DFT results

[PET-OMat-S (machine-learned potential)] Al4Ru5 in I4/mmm, no. 139: K0 = 150 GPa
[HISS] Y3FeGa5 in P-62m, no. 189: density of electronic states g(E) within roughly 0.2 eV on either side of the Fermi level = 0.273 states/eV per atom, spin polarization P close to the Fermi level = 12.00 %, largest single-site spin moment (m_max) = 3.202 μ_B
[r2SCAN meta-GGA] Ba3CaTe4 in P4/mmm, no. 123: calculated energy gap = 1.90 eV
[PET-OMat-S+D3(BJ) (machine-learned potential)] HgZn6S7 in R3m, no. 160: lowest Γ-point phonon frequency excluding acoustic modes (imaginary reported as negative) = 24.64 1/cm
[DFT-LDA] PtCo2 in Fd-3m, no. 227, ↑↑↓↓ spin order: density of electronic states g(E) within roughly 0.2 eV on either side of the Fermi level = 2.253 states/eV per atom, largest single-site spin moment (m_max) = 1.182 μ_B, E − E(parallel-spin start) = 227.3 meV per Co atom
[r2SCAN meta-GGA] MoSiO2 in P3m1, no. 156: density of electronic states g(E) within roughly 0.2 eV on either side of the Fermi level = 0.300 states/eV per atom, mean magnitude of the group velocity on the Fermi surface = 5.866 10⁵ m/s
[DFT-LDA] AgInTe2 in P3m1, no. 156 (remark: without LO-TO splitting): top zone-centre optical mode = 184 1/cm [lab value: AgInTe2 (I-42d): highest zone-centre phonon = 168 cm⁻¹ (far-infrared reflectivity)]
[HSE06 hybrid DFT] MnCoZn2 in I4/mmm, no. 139, under an applied pressure of 9 GPa: net magnetic moment μ = 1.28 Bohr magnetons per atom
[PET-OMAD-S (machine-learned potential)] K2TeCl4Br2 in I4/mmm, no. 139: formation energy = -1.23 eV/atom
[r2SCAN+rVV10] C7H8O2Te in P-1: cell volume per atom = 10.4 Å3/atom
[BEEF-vdW] IrMn in P4/mmm, no. 123: density of electronic states g(E) within roughly 0.4 eV on either side of the Fermi level = 1.097 states/eV per atom, largest single-site spin moment (m_max) = 2.579 μ_B
[DFT (PBEsol)] delafossite AgInO2 in R-3m, +2.4% shear strain between [11-20] and [0001]: calculated energy gap = 0.25 eV [lab value: unstrained AgInO2 (3-layer polytype, R-3m): band gap = 2.1 eV (powder, diffuse reflectance)]
[vdW-DF-C09] Sn2SbTeSe3 in C2, no. 5 (remark: doubtful: it includes the strain energy of another functional's geometry): formation energy = -0.29 eV/atom
[rev-vdW-DF2] TeAsI in C2/m, no. 12: K0 = 21 GPa
[HSE06 hybrid DFT] CuCPS in R3m: formation energy = 0.50 eV/atom
[MACE-MPA-0 (machine-learned potential)] Ba2GaNbO6 in P4/mmm, no. 123, ε_[100] = -1.6%, uniaxial: cell volume per atom = 13.8 Å3/atom
[HSE06 hybrid DFT] TaMoC2 in P-6m2, no. 187: calculated energy gap = 0.00 eV
[DFT (PBEsol)] Pu4As3P in Pm-3m, no. 221: unit-cell edge length a = 5.718 Å, ρ = 10.94 g/cc, average nearest-neighbour interatomic distance = 2.859 Å
[PET-OMat-S (machine-learned potential)] chalcopyrite ZnSnSb2, ε_[100] = -1.5%, uniaxial: total energy per atom referenced to zero strain = 0.765 meV atom⁻¹, uniaxial stress σ (positive in tension) = -0.489 GPa
[r2SCAN meta-GGA] CaAlF6 in Fm-3m, no. 225: cell volume per atom = 16.5 Å3/atom
[DFT-LDA] Ga2Se3S2 in Cm, no. 8: formation energy = -0.48 eV/atom
[r2SCAN+D4] C6Br8O4 in P-1, no. 2, under an applied pressure of 3 GPa: calculated direct gap Eg,dir = 1.990 eV
[PET-MAD-S 1.6 (machine-learned potential)] Cs2ScAlF4Cl4 in I4/mmm, no. 139: elastic stiffness coefficient c44 = 23.94 GPa, Hill-averaged Poisson ratio = 0.258, longitudinal sound velocity vl (polycrystalline) = 5.026 km s⁻¹, polycrystalline transverse sound velocity = 2.871 km s⁻¹, θD from the mean sound velocity = 336.5 K
[MS-B86bl] Hf4ZrCo5 in P4/mmm, no. 123 (remark: doubtful: it includes the strain energy of another functional's geometry): formation energy = -0.48 eV/atom